First-principles data

[r2SCAN meta-GGA] ordered MgTe0.25Se0.75 [Pmn21]: bulk elastic modulus = 46 GPa
[a hybrid's calculation of manganese's light (HSE06 ΔSCF on r²SCAN+U's structure, scaled to measurement)] CaGe(BO3)2 [R-3]: Mn²⁺ emission energy = 2.368 eV
[r2SCAN meta-GGA] NaInS2 [I-42d]: bulk elastic modulus = 31 GPa
[r2SCAN meta-GGA] FeCu47Sn16 [Cm]: mass per unit volume = 9.12 g/cc, ΔE vs. competing phases = 38 meV/atom, cohesion energy = 3.71 eV/atom, N(EF) = 0.27 per eV per atom
[r²SCAN+rVV10] Sc2TeS2 [Immm]: average volume per atom = 25 Å3/atom
[r²SCAN+D4] Th2CI3 [Pbcn] (remark: the magnetic order is undecided): max. atomic moment = 0.09 μB, saturation magnetisation μ_0M_s = 0.05 T
[HSE06 hybrid DFT] Ta2Pd3Se8 [Pbam]: calculated Eg (direct) = 1.30 eV, calculated electronic band gap Eg with SOC included = 1.23 eV
[SCAN] α-dibismuth triselenide: magnetic moment = 0.0 μB per atom
[HSE06 hybrid DFT] BeHgSi2As4 [I-4]: average volume per atom = 21 Å3/atom
[r²SCAN+rVV10] ordered Ga0.2Al0.8Sb(11-20) surface [R3m]: E_surf = 0.8 J m-2
[r2SCAN meta-GGA] TaRhSn [F-43m]: ion-clamped dielectric constant (r²SCAN) = 18.32
[r²SCAN, with a core hole] Sc3NiSi3 [C2/m], element: Si: mean EB(Si 2p3/2) with the core hole included = 98.26 eV, range of Si 2p3/2 core-level binding energies across sites = 0.19 eV
[HSE06 hybrid DFT] ordered Mg0.5Cd0.5Se [P-4m2]: ΔEf = -1.1 eV/atom
[r2SCAN meta-GGA] Pd4Pt3 [C2/m]: bulk elastic modulus = 212 GPa
[r2SCAN meta-GGA] half-Heusler ScPdSb [F-43m]: bulk elastic modulus = 109 GPa
[r²SCANh] Ti15RuS32 [R-3m]: mass per unit volume = 3.29 g/cc, ΔE vs. competing phases = 53 meV/atom